Formula  Symmetry  Case  experiment  Theory  Remark  Calculated bandgap [eV]
cubic MgO₂  -  (110) surface plane, 5.1 Å thick  MgO2 (Pa-3): optical gap = 4.41 eV (nanostructure, UV-Vis absorption)  HSE06  -  3.84
Ru₃Ni₂Cu  C2, no. 5  -  -  HSE06  -  0.00
GeSi₃C₃Sn  Amm2, no. 38  (010) surface plane, 13.8 Å thick  -  HSE06  -  0.00
RuPSe  P2₁/c, no. 14  (010) surface plane, 8.9 Å thick  -  r2SCAN  -  0.00
Mg₆SSe₅  C2/m, no. 12  (010) surface plane, 5.7 Å thick  -  HSE06  -  1.03
Hf2Zr3C2N3  I4/mmm  (110) surface, 6.9 Å film  -  HSE06  -  0.00
NaLiO2  Cm  -  -  PBEsol  -  1.33
BaMgO₂  P4/nmm, no. 129  (100) surface plane, 5.9 Å thick  -  HISS  -  4.13
GeO2  -  (001) film, about 10 Å thick  -  HSEsol  -  3.74
Co₂Ni₂GeSi₃  Fmm2, no. 42  (110) surface plane, 8.8 Å thick  -  r2SCAN  -  0.00
Au₄Cu₂Zn₃  C2/m, no. 12  (001) surface plane, 11.8 Å thick  -  r2SCAN  -  0.00
Ir₄Co₅  -  (110) film, approximately 11 Å thick, {100} in cubic notation  -  r2SCAN  -  0.00
KYbS₂  -  (11-20) film, thickness of about 8 Å, with substitution of the outermost K by Rb  -  r2SCAN  4f levels left out  2.76
CaZrV₂O₈  I-4m2, no. 119  (100) surface plane, 7.0 Å thick  -  PBEsol  -  2.79
BiTe₂Br₄  P-1, no. 2  sheet, number of layers: 1  -  HSE06+D3  -  1.60
LaPdSi  I41md  (110) surface, 12.0 Å film  -  PBEsol  -  0.00